DFT results

PET-MAD-S 1.6 (machine-learned potential) run on sodium thioarsenite in R3c, No. 161 finished: formation energy = -1.03 eV/atom
r2SCAN run on NbAl5 in P-3m1 finished: V/N = 16.6 Å^3/atom
LDA run on AlGaS3 in Cm, No. 8 finished: theoretical band gap = 1.15 eV
PBE run on FeMnB8 in P2/m, No. 10, -1% uniaxial strain along [001] finished: unit-cell parameter a = 4.566 Å, unit cell dimension b = 2.988 Å, c lattice constant = 5.254 Å, density ρ = 4.569 g/cm³, average nearest-neighbor distance = 1.757 Å, shortest Fe–X distance (X in the first shell) = 1.988 Å
MACE-MPA-0 (machine-learned potential) run on W2Ni in Fm-3m, No. 225 (remark: doubtful: the cell is unstable against strain in DFT) finished: elastic tensor component C11 = 242.9 GPa, elastic tensor component C12 = 233.9 GPa, elastic tensor component C44 = -49.30 GPa
PBEsol run on SrMgS2 in R-3m finished: m_e* = 0.42 mₑ
r2SCAN run on ordered GaP0.5As0.5 in Cm, No. 8 finished: V/N = 21.4 Å^3/atom
LDA run on Ga2Nb in P6/mmm, No. 191 (remark: without LO-TO splitting) finished: highest-frequency Γ mode without LO–TO splitting = 225 cm-1
LDA run on NiAs2 in Fm-3m, +1% uniaxial strain along [110] finished: density of states within about 0.2 eV of the Fermi energy = 0.303 states/eV per atom, average Fermi velocity = 5.527 10⁵ m/s
PET-OMAD-S (machine-learned potential) run on GaSbP6 in R3m, No. 160, -1% biaxial strain in the (0001) plane finished: energy relative to the unstrained structure = 1.474 meV/atom, average in-plane stress (σ_xx + σ_yy)/2 (tensile > 0) = -1.272 GPa
r2SCAN run on potassium chromium disulfide in R-3m, No. 166, -3.6% biaxial strain in the (0001) plane finished: largest atomic spin magnetic moment = 3.037 μ_B, energy relative to the unstrained structure = 24.44 meV/atom, average in-plane stress (σ_xx + σ_yy)/2 (tensile > 0) = -5.522 GPa [observed: unstrained KCrS2 (R-3m): ordered moment = 3.04 μB (for Cr, powder neutron diffraction)]
AM05 run on ordered GeSe0.5Te0.5 in P4/mmm, No. 123, at 1 GPa finished: V/N = 23.4 Å^3/atom
SCAN run on SbVSe4 in P-6m2, No. 187, spins alternating (0001) planes finished: density of states within about 0.4 eV of the Fermi energy = 0.388 states/eV per atom, largest atomic spin magnetic moment = 1.262 μ_B
PBEsol run on CoCu2Ag in P-6m2, No. 187, on the lattice of AgCu2Al finished: ħω_p,c = 6.306 eV, ⟨ρλ⟩ (orientational average) = 8.682 10⁻¹⁶ Ω m², in-plane ρλ product = 8.554 10⁻¹⁶ Ω m², ρλ along the c-axis = 8.949 10⁻¹⁶ Ω m²
r2SCAN run on MoSeTe in R3m finished: m_e* = 0.49 mₑ
PET-OMat-S (machine-learned potential) run on Ga2BAs2Sb in Cm finished: lowest q = 0 optical phonon frequency ν_opt (minus sign if imaginary) = 63.27 cm-1
r2SCAN run on TaHfN2 in P4/mmm, No. 123 finished: density of states within about 0.2 eV of the Fermi energy = 0.377 states/eV per atom, average Fermi velocity = 9.754 10⁵ m/s
r2SCAN run on antifluorite K2ReCl6 in Fm-3m (remark: not the ground state) finished: compression modulus = 18 GPa [observed: bulk modulus = 16.1 GPa]
PET-OMAD-S (machine-learned potential) run on Ga3PAs2 in I-4m2, No. 119, on the lattice of In3PAs2 finished: compression modulus = 20 GPa
PBE run on Hg2Mn6CN in P4/mmm, No. 123 finished: total magnetic moment per atom = 1.87 μB per atom
PBEsol run on TaInLaKO6 in P4mm, No. 99 finished: formation energy = -2.62 eV/atom
HSE06@PBE run on rutile MgF2 in P42/mnm, +1.5% biaxial strain in the (001) plane finished: theoretical smallest direct gap = 8.995 eV [observed: unstrained MgF2 (P42/mnm): band gap = 12.4 eV (reflectance)]
SevenNet-l3i5 (machine-learned potential) run on Co4MgGe in P-6m2 finished: Voigt–Reuss–Hill shear modulus = 54.36 GPa, isotropic Young's modulus in the Voigt–Reuss–Hill (VRH) scheme = 145.3 GPa, elastic tensor component C11 = 248.8 GPa, elastic tensor component C12 = 119.4 GPa, elastic tensor component C13 = 67.22 GPa, elastic tensor component C33 = 323.8 GPa
PW91 run on GeSnO4 in P-6m2 finished: m_e* = 0.24 mₑ